{"formula": "GeSi", "sg": "No. 164", "xc": "PET-MAD-S 1.6 (machine-learned potential)", "K0 [GPa]": 77}
{"formula": "Bi6TeSe5", "sg": "P3m1", "xc": "PET-OMAD-S+D3(BJ) (machine-learned potential)", "K0 [GPa]": 47}
{"formula": "Al2CuLi", "sg": "No. 164", "xc": "PET-MAD-S 1.6 (machine-learned potential)", "K0 [GPa]": 37}
{"formula": "CuTa", "sg": "No. 123", "xc": "DFT-PBEsol", "K0 [GPa]": 208}
{"formula": "NaCuHfN2", "sg": "P-4m2", "xc": "DFT-PBEsol", "K0 [GPa]": 75}
{"formula": "GeSSe", "sg": "P3m1", "xc": "PBE+D3(BJ)", "K0 [GPa]": 40}
{"formula": "Se2TeZn3", "sg": "No. 156", "xc": "PET-MAD-S 1.6 (machine-learned potential)", "K0 [GPa]": 55}
{"formula": "B2 nickel monoaluminide", "sg": "No. 221", "case": "on the lattice of RuAl", "xc": "SevenNet-0 (machine-learned potential)", "K0 [GPa]": 88, "experiment": "unstrained NiAl (Pm-3m): bulk modulus = 158 GPa"}
{"formula": "Cd6Se5Te", "sg": "No. 8", "xc": "MACE-MPA-0 (machine-learned potential)", "K0 [GPa]": 38}
{"formula": "C3HfTaV", "sg": "No. 156", "xc": "PET-OMat-S (machine-learned potential)", "K0 [GPa]": 267}
{"formula": "Co3MgO4", "sg": "No. 6", "xc": "rigid-ion Morse (force field)", "K0 [GPa]": 117}
{"formula": "Ge9Si", "sg": "No. 160", "xc": "PET-OMAD-S (machine-learned potential)", "K0 [GPa]": 67}
{"formula": "Nb3WPt4Si4", "sg": "Pm", "xc": "MACE-MPA-0 (machine-learned potential)", "K0 [GPa]": 268}
{"formula": "Ni2SO", "sg": "P4/mmm", "xc": "DFT-PBE", "remark": "doubtful", "K0 [GPa]": 162}
{"formula": "fluorite-type cobalt disilicide", "xc": "GFN1-xTB (tight binding)", "K0 [GPa]": 174, "experiment": "CoSi2 (Fm-3m): bulk modulus = 158 GPa (298 K, 660 A film on Si(100), from fitted C11 and C12, Brillouin scattering)"}
{"formula": "TiMo3C4", "sg": "P3m1", "xc": "PET-OMat-S (machine-learned potential)", "K0 [GPa]": 197}
{"formula": "Sc", "sg": "Im-3m", "xc": "DFT-PBE", "K0 [GPa]": 53, "experiment": "Sc (α, close-packed hexagonal, P63/mmc): bulk modulus = 56.6 GPa (300 K)"}
{"formula": "LuScAl2O6", "sg": "R3", "xc": "MACE-MPA-0+D3(BJ) (machine-learned potential)", "K0 [GPa]": 159}
{"formula": "CSiTa2", "sg": "No. 166", "xc": "PET-MAD-S 1.6 (machine-learned potential)", "K0 [GPa]": 207}
{"formula": "CdHgSTe", "sg": "No. 160", "xc": "PET-OMat-S (machine-learned potential)", "K0 [GPa]": 41}
{"formula": "Li3Se2TaTe2", "sg": "No. 35", "xc": "PET-OMat-S (machine-learned potential)", "K0 [GPa]": 9}
{"formula": "In4NPAs2", "sg": "I-4", "xc": "MACE-MPA-0+D3(BJ) (machine-learned potential)", "K0 [GPa]": 74}
{"formula": "Ga2STe", "sg": "No. 166", "xc": "DFT (LDA)", "K0 [GPa]": 68}
{"formula": "Ge4WPbO8", "sg": "P2/m", "xc": "PET-MAD-S 1.6 (machine-learned potential)", "K0 [GPa]": 52}
{"formula": "SnBrI", "sg": "P3m1", "xc": "rev-vdW-DF2", "K0 [GPa]": 15}
{"formula": "NiW3", "sg": "Fm-3m", "xc": "DFT-PBE", "K0 [GPa]": 267}
{"formula": "R8 silicon", "sg": "No. 148", "xc": "DFT-r2SCAN", "K0 [GPa]": 87, "experiment": "bulk modulus = 108 GPa (Si-XII (r8), pressure derivative fixed at 5, compression)"}
{"formula": "TiNbWN3", "sg": "Pm", "xc": "MACE-MPA-0 (machine-learned potential)", "K0 [GPa]": 347}
{"formula": "IrSi", "sg": "P213", "xc": "DFT-PBE", "K0 [GPa]": 249}
{"formula": "cubic perovskite lead zirconate", "xc": "DFT-PBE", "K0 [GPa]": 157, "experiment": "PbZrO3 (orthorhombic (I), Pbam): bulk modulus = 154 GPa (K0' fixed at 4, Birch-Murnaghan fit, X-ray diffraction)"}
{"formula": "F8PTa", "sg": "No. 65", "xc": "PBE+D3(BJ)", "K0 [GPa]": 13}
{"formula": "AgPb", "sg": "Pm-3m", "xc": "DFT-PBEsol", "K0 [GPa]": 67}